{"formula": "N2 Nb1 Ta1", "sg": "P-6m2", "case": "neutral Nb vacancy, 36-atom cell", "xc": "rev-vdW-DF2", "density of states within about 0.4 eV of the Fermi level [states/eV per atom]": 0.216}
{"formula": "Cs2SnI6", "sg": "Fm-3m", "xc": "DFT-PBEsol", "formation energy [eV/atom]": -1.1}
{"formula": "ZrTiSi2", "sg": "Pmn21", "xc": "PET-OMat-S (machine-learned potential)", "remark": "without LO-TO splitting", "highest zone-center phonon frequency [cm-1]": 410}
{"formula": "FeNbO4 (iron(III) niobate)", "sg": "F222", "case": "Mn dopant on a Fe site, 1 in 8", "xc": "DFT-PBE", "net spin moment of the cell [μB]": 1, "largest spin moment on one atom [μB]": 3.601}
{"formula": "HfSn2S5Se", "sg": "P3m1", "case": "Sb substituting for Se, 1 in 4", "xc": "DFT-PBE", "remark": "doubtful: it includes the strain energy of another functional's geometry", "substitution energy [eV]": 1.5}
{"formula": "Pd1 Se1 Te1(010) surface", "sg": "C2/m", "case": "5.9 Å film", "xc": "DFT-PBE", "surface energy [J/m2]": 0.5}
{"formula": "Ge1 Ni1 Pd1", "sg": "P4/nmm", "xc": "DFT (r2SCAN)", "volume [Å³/atom]": 13}
{"formula": "BiPO4", "sg": "Cmcm", "case": "(001) surface, 14.4 Å film", "xc": "SCAN", "electron affinity [eV]": 3.4}
{"formula": "N3 Nb1 Ti2", "sg": "Immm", "xc": "DFT-PBEsol", "lattice constant a [Å]": 3.007, "lattice constant b [Å]": 4.270, "lattice constant c [Å]": 9.077, "density [g/cm³]": 6.574, "mean distance to the nearest neighbour [Å]": 2.106, "shortest distance between two atoms [Å]": 2.095}
{"formula": "Cu2FeSnS4", "sg": "Fmm2", "case": "Sb substituting for Sn, 1 in 4", "xc": "SevenNet-0 (machine-learned potential)", "substitution energy [eV]": 0.7}
{"formula": "O3 Pd1 Sr2(001) surface", "sg": "Immm", "case": "19.1 Å film", "xc": "DFT-PBEsol", "surface energy [J/m2]": 0.7}
{"formula": "rhombohedral graphite (C)", "sg": "R-3m", "case": "sheet, 3 layers", "xc": "DFT (LDA)", "remark": "doubtful", "work function [eV]": 4.5, "observed": "C (graphene, P63/mmc): work function 4.34 eV (monolayer, film)"}
{"formula": "Co1 Ni1 Si4", "sg": "P4/nmm", "xc": "DFT-PBEsol", "density of states within about 0.4 eV of the Fermi level [states/eV per atom]": 0.185}
{"formula": "Al1 Mg1", "sg": "R-3m", "xc": "rev-vdW-DF2", "theoretical band gap [eV]": 0.0, "observed": "Al1 Mg1 (phase not stated): band gap 0 eV (metallic, no gap)"}
{"formula": "C1 Hf1 Mo1 N1(11-20) surface", "sg": "P3m1", "case": "4.4 Å film", "xc": "DFT-PBE", "work function [eV]": 3.7}
{"formula": "As2 In3 Sb1(100) surface", "sg": "I-4m2", "case": "6.6 Å film", "xc": "PW91", "ionization energy [eV]": 4.6}
{"formula": "Al1 As1 N2 O1(010) surface", "sg": "Cc", "case": "11.6 Å film", "xc": "SevenNet-0 (machine-learned potential)", "surface energy [J/m2]": 1.4}
{"formula": "Hf1 Mo1 N2", "sg": "P-6m2", "xc": "DFT-PBEsol", "lattice constant a [Å]": 2.975, "lattice constant c [Å]": 5.503, "density [g/cm³]": 11.91, "mean distance to the nearest neighbour [Å]": 2.179, "shortest distance between two atoms [Å]": 2.156}
{"formula": "O8 Ru3 W1", "sg": "Pmmm", "case": "neutral O vacancy (site 2 of 4), 24-atom cell", "xc": "DFT-PBEsol", "remark": "doubtful: the cells may differ in a second way, such as a distortion that only some of them made, so their differences needn't come from the stated change", "density of states within about 0.4 eV of the Fermi level [states/eV per atom]": 0.729}
{"formula": "Ni3TeO6 (nickel orthotellurate)", "sg": "R3", "case": "Fe dopant on a Ni site (site 3 of 3), 1 in 12", "xc": "DFT-PBEsol", "net spin moment of the cell [μB]": 6.074, "largest spin moment on one atom [μB]": 1.441}
{"formula": "CdO", "sg": "F-43m", "case": "(110) surface, 7.1 Å film", "xc": "DFT (LDA)", "ionization energy [eV]": 6.1}
{"formula": "Li1 Na1 O6 Ta2", "sg": "R3", "xc": "DFT-PBEsol", "lattice constant a [Å]": 5.345, "lattice constant c [Å]": 13.74, "density [g/cm³]": 7.150, "mean distance to the nearest neighbour [Å]": 1.992, "mean distance from Ta to its 6 nearest neighbours [Å]": 1.988}
{"formula": "Mn1 P2 Ru1(010) surface", "sg": "Pmc21", "case": "6.1 Å film", "xc": "DFT-PBE", "net magnetic moment [μB/atom]": 0.3}
{"formula": "C1 Nb1 Ta1", "sg": "P3m1", "xc": "PET-OMat-S (machine-learned potential)", "lowest optical phonon at the zone centre (negative if imaginary) [cm⁻¹]": 140.3}
{"formula": "Cd2 Te3 Zn1(010) surface", "sg": "Imm2", "case": "13.5 Å film", "xc": "HSE06@PBE", "ionization energy [eV]": 5.6}
{"formula": "Ge1 Si1 Ti1", "sg": "P2/c", "case": "neutral Si vacancy, 24-atom cell", "xc": "DFT-PBEsol", "mean outward shift of the defect site's first shell of neighbours [Å]": -0.035, "largest shift of a host atom [Å]": 0.191}
{"formula": "Al3 B8 Mg1", "sg": "Pmmm", "case": "neutral interstitial C, 48-atom cell", "xc": "DFT-PBEsol", "largest shift of a host atom [Å]": 0.741}
{"formula": "SiS2", "case": "(110) film, about 10 Å thick, with Se for the outermost S", "xc": "DFT-PBE", "mean distance to the nearest neighbour [Å]": 2.133, "height between the outermost atoms [Å]": 10.15, "distance from a replaced site to the nearest atom of the rest of the film [Å]": 2.089}
{"formula": "Hf1 Se4 Sn1", "sg": "P-3m1", "case": "neutral interstitial F, 24-atom cell", "xc": "PBE+D3(BJ)", "largest shift of a host atom [Å]": 0.514}
{"formula": "Hg2 Mg4 Se3 Te3", "sg": "P3m1", "case": "neutral Te-on-Se antisite defect (site 1 of 3), 48-atom cell", "xc": "DFT-PBEsol", "theoretical gap between filled and empty levels [eV]": 0.000}
{"formula": "Ag3PS4 (silver thiophosphate)", "sg": "Pmn21", "case": "(100)-oriented surface, 7.5 Å film", "xc": "DFT (r2SCAN)", "ionization energy [eV]": 5.9}
{"formula": "Hf3 Se8 V1", "case": "As dopant on a Se site (next to 3 Hf) in a sheet, 4.17% As", "xc": "DFT-PBEsol", "remark": "doubtful", "change in area per atom [%]": 0.439}